Calculated properties

greenockite (cadmium sulphide)
functional: PBEsol
cell volume per atom: 24.7 Å^3/atom
observed: volume 25.12 Å³/atom (diffraction)

orthorhombic Pt$_{2}$GeSi (#51), (001) plane strained biaxially by +1%
functional: PBEsol
cell volume per atom: 15.2 Å^3/atom